## Lu3Mg3RhPd2 (P-62m)
PBE results
mean atomic volume: 20.7 Å^3/atom

## SrZnO2 (I-42d)
r2SCAN results
CBM effective mass: 0.37 m_0

## K2Te3 (Immm)
an independent-particle absorption spectrum (r2SCAN+rVV10, shifted to HSE06's gap) results
optical anisotropy Δn (589 nm): 7.529
calculated energy of the absorption threshold above the fundamental gap: 0.47 eV

## Sr2CdAl3 (R-3m)
r2SCAN results
net spin moment: 0.00 Bohr magnetons per atom

## PbBr2Cl2 (C2/m)
r2SCAN results
high-frequency dielectric constant: 4.54

## K2Na2SrP2 (R-3m)
r2SCAN+rVV10 results
net spin moment: 0.00 Bohr magnetons per atom

## M'-LuTaO4 (P2/c)
HSE06 results
calculated energy gap: 5.74 eV

## InPS4 (I-4)
HSE06+D3 results
ΔH_f: -0.47 eV/atom

## Ca2BN2Cl (R-3m)
r2SCAN results
ΔH_f: -1.75 eV/atom

## zircon-type LuPO4
r2SCAN, quasi-harmonic to first order results
axial thermal expansivity (1/c)(dc/dT) at room temperature from the r2SCAN meta-GGA: 5.2 10⁻⁶/K
measured: linear thermal expansion coefficient 7.25 10⁻⁶/K (zircon, along c, 298 to 1273 K, high-temperature XRD)

## RbSbSeS (Cc)
HSE06 results
calculated energy gap: 2.19 eV

## Be2C (Fm-3m)
a learned potential, quasi-harmonic to first order, on a structure that the potential relaxed and DFT didn't results
orientationally averaged coefficient of linear thermal expansion α at room temperature from a machine-learned interatomic potential: 6.9 10⁻⁶/K
MLIP-predicted mean CLTE, 300 K to 1000 K: 10.7 10⁻⁶/K
Grüneisen γ (300 K, ML potential): 1.32
thermal pressure coefficient at room temperature from a machine-learning potential: 4.10 MPa/K
a-axis CTE at room temperature (MLIP): 6.9 10⁻⁶/K
linear thermal expansion coefficient along the b axis at room temperature from a machine-learned potential: 6.9 10⁻⁶/K
measured: linear thermal expansion coefficient 10.5 10⁻⁶/K (293 to 873 K)

## LiAlTe2 (P3m1)
r2SCAN+D4 results
calculated energy gap: 0.77 eV

## AgO (P2_1/c)
HSE06 results
calculated energy gap: 0.87 eV
measured: band gap 1.1 eV (upper end of a quoted experimental range)

## SrPt3Tl2 (P6/mmm)
r2SCAN results
ΔH_f: -0.42 eV/atom

## MgCd2P2 (P-3m1)
r2SCAN, of the electrons alone, at long wavelengths results
birefringence Δn: 0.176
refraction index: 3.443

## Pb2MgTeO6 (R3)
r2SCAN results
net spin moment: 0.00 Bohr magnetons per atom

## YRhH3 (Pm-3m)
phonons alone in PBEsol, at 300 K results
300 K mean free path of conduction electrons: 6.1 nm

## GaCrO3 (R3c), transition: Curie
r2SCAN+U+rVV10 fit to orders, Monte Carlo results
T_C from J_ij fitted to energies of spin configurations: 55 K

## Sc2Ni2Sn (P4/mbm)
r2SCAN results
width of the photon-energy interval showing hyperbolic behaviour: 0.00 eV
CIELAB chroma: 2
CIELAB L*: 78
a* (CIE 1976 L*a*b*): 2
CIELAB b*: 0.00
lowest principal plasma energy: 3.05 eV

## KIr2As2 (I4/mmm)
r2SCAN results
ΔH_f: -0.54 eV/atom

## RbZnSb (P6_3/mmc)
r2SCAN+rVV10 results
mean atomic volume: 32.9 Å^3/atom

## LiTi2Sn (Fm-3m)
a learned potential, which relaxed it where DFT didn't results
V (MLIP-relaxed): 17.33 Å^3/atom
formation energy from geometry optimization with a machine learning interatomic potential alone: -0.158 eV/atom
energy relative to competing phases after MLIP-only relaxation: 219 meV/atom

## Rh3BeH (P4/mmm)
r2SCAN results
electrical resistivity at 300 K: 19.4 micro-ohm cm